Computed values

Compound; Symmetry; System; Functional; Remark; Result; measured
AgCdAlTe3; Cm; +1.6% biaxial strain in the (001) plane; DFT-PBEsol; -; "E_strained − E_unstrained 2.742 meV/atom; average in-plane normal stress (+ tensile, − compressive) 0.899 GPa"; -
C5H5ClIN; P2_1/m; ε_[001] = -2.25%, uniaxial; rVV10; doubtful; harmonic mean of the directional hole effective masses 2.953 mₑ; -
ZnRu3Hf8; P4/mmm; -; DFT-r2SCAN; -; "c33 204.2 GPa; c44 84.41 GPa; Poisson's ratio (Hill) 0.276; longitudinal wave speed c_L in a polycrystal 4.314 km/s; transverse wave speed c_T in a polycrystalline solid 2.398 km/s; Debye characteristic temperature from elastic data 299.4 K"; -
RhPS; Pmn2_1; -; revTPSS; -; CBM effective mass 0.50 mₑ; -
ZrPd5Ga; P4/mmm; -1% uniaxial strain along [001]; PET-OMat-S (machine-learned potential); -; "E_strained − E_unstrained 0.608 meV/atom; longitudinal stress in uniaxial tension (+) or compression (−) -1.180 GPa"; -
NiBaTe2O8; R-3; spin-parallel state; PBEsol0; -; net spin moment 0.2 μ_B/atom; -
YTlSe2; R-3m; on the lattice of ScTlSe2; DFT (LDA); doubtful: the gap is so narrow that the bands may be crossed or inverted; computed energy gap 0.1 eV; -
SnMgLi2S4; Pc; -; MACE-MPA-0 (machine-learned potential); -; "Hill-averaged shear modulus G_H 16.76 GPa; modulus of elasticity (Hill average) 43.21 GPa; Poisson's ratio (Hill) 0.289; longitudinal wave speed c_L in a polycrystal 4.663 km/s; transverse wave speed c_T in a polycrystalline solid 2.542 km/s; Debye characteristic temperature from elastic data 297.6 K"; -
HfSiSe; P4/nmm; +2% biaxial strain in (100), no Poisson relaxation; mBJ; -; computed energy gap 0.0 eV; -
ordered PbCd2S0.5Se2.5; P3m1; -; SOGGA11; -; CBM effective mass 0.33 mₑ; -
CuSrCa2O4; Cmmm; -; TPSS; doubtful: it includes the strain energy of another functional's geometry; ΔE_f -2.0 eV atom⁻¹; -
ordered In0.75Ga0.25P; Amm2; (001)-plane biaxial strain: +0.75%; DFT-r2SCAN; -; computed energy gap 0.9 eV; In0.75Ga0.25P (P63mc): band gap = 1.6 eV (nanostructure, 10 K, photoluminescence assigned to band-to-band emission)
Sn6Ru5Co; C2/m; (001)-plane biaxial strain: +2.4%; DFT (LDA); -; "density of states N(E) averaged over approximately E_F ± 0.4 eV 1.177 states/eV per atom; spin polarisation near the Fermi level -16.45 %; largest local magnetic moment (spin contribution) 0.943 μB"; -
Ru3Zn; Imm2; -; DFT (LDA); -; average volume per atom 13 Å^3/atom; -
K2BaIrO4; I-4m2; +2% biaxial strain in the (001) plane; DFT-HSE06; -; average volume per atom 18 Å^3/atom; -
SrAg4Ge3; P4/mmm; -; DFT-r2SCAN; -; ΔE_f -0.1 eV atom⁻¹; -
Rb2NaZnF6; Fm-3m; -; DFT-r2SCAN; -; average volume per atom 15 Å^3/atom; -
Pb3MgS4; R-3m; -; r2SCANh; -; computed minimum vertical band gap 1.404 eV; -
NiCu3; P4/mmm; -; PET-OMat-S (machine-learned potential); -; ΔE_f 0.0 eV atom⁻¹; -
IrRu3; C2/m; -; DFT-r2SCAN; -; average volume per atom 14 Å^3/atom; -
Cr3Ge; P6_3/mmc; -; TASK; -; density of states N(E) averaged over approximately E_F ± 0.2 eV 0.721 states/eV per atom; -
Ba3ZnS4; R-3c; -; AM05; -; ΔE_f -1.9 eV atom⁻¹; -
LuPo; P63/mmc; -; DFT-r2SCAN; -; computed energy gap 0.0 eV; -
C3H9ISn; P2_1/m; P = 1.5 GPa; r2SCAN+D3(BJ); -; lowest Γ-point phonon frequency excluding acoustic modes (imaginary reported as negative) -121.8 cm^-1; -